[PET-MAD-S 1.6 (machine-learned potential)] monoclinic Tl2Cu2ZrS4 (C2/m) (remark: without LO-TO splitting): ω_max(Γ) = 312 1/cm
[r2SCAN+D3(BJ)] hexagonal ordered TiCl1.5Br1.5 (P-62m), neutral bromine-site vacancy (VBr), 24-atom cell: average outward movement of the atoms coordinating the defect site = 0.309 Å, largest displacement of a host atom = 0.321 Å
[r2SCAN] Pd6Pt2In (Immm): vt (polycrystal) = 1.969 km/s, elastic Debye temperature θD = 265.8 K
[r2SCAN] SrYCuSeTe2 (Cmcm): calculated VBM–CBM gap = 0.97 eV
[MACE-MPA-0 (machine-learned potential)] chalcopyrite zinc germanium phosphide (I-42d): B0 = 75 GPa; vs experiment: bulk modulus = 79 GPa (energy-dispersive x-ray diffraction in a diamond anvil cell)
[LDA] monoclinic GaAl2P2As (Cm), neutral phosphorus-site vacancy (VP) (next to 2 Al and 2 Ga), 36-atom cell, from the pure elements (remark: doubtful: it includes the strain energy of another functional's geometry): defect formation enthalpy ΔHf = 3.85 eV
[PET-OMat-S+D3(BJ) (machine-learned potential)] tetragonal BeCdSnSiP4 (I-4): elastic Debye temperature θD = 389.6 K
[r2SCAN] orthorhombic ordered Mg0.5Zn1.5Ga (Immm), calcium substitutional on magnesium (CaMg), 1 in 6: electronic DOS in a window of about ±0.4 eV centered on the Fermi energy = 0.249 states/eV per atom
[r2SCAN] triclinic K5SrNa2Ag4As4 (P1), far pair (remark: doubtful: the reference from which the result counts may be unsound): defect–defect interaction energy (negative if attractive) = 0.023 eV
[rev-vdW-DF2] monoclinic tin sesquisulfide (Sn2S3) (C2/m): calculated VBM–CBM gap = 0.00 eV; vs experiment: Sn2S3 (Pnma): band gap = 1.1 eV (single crystal, XPS and inverse photoemission)
[r2SCAN] Zr2InAl (I4/mmm), Fe substituting for Al, 1 in 8: substitution energy E_sub = 1.37 eV
[HSE06] (100) orthorhombic YCoGe2 surface (Cmcm), 10.2 Å film: vacuum work function = 4.14 eV
[MS1] cubic Fr2PdH6 (Fm-3m) (remark: doubtful: it includes the strain energy of another functional's geometry): enthalpy of formation = -0.28 eV atom⁻¹
[HSE06] (010) orthorhombic TiTa2Mo surface (Immm), 4.6 Å film: electronic DOS in a window of about ±0.2 eV centered on the Fermi energy = 1.092 states/eV per atom
[HSE06] (100) monoclinic In2Al3P2As3 surface (C2), 13.6 Å film: calculated minimum direct energy gap = 1.891 eV
[HSE06] BaZn2AlSn (I4mm), (100) surface, 9.2 Å film: vacuum work function = 3.53 eV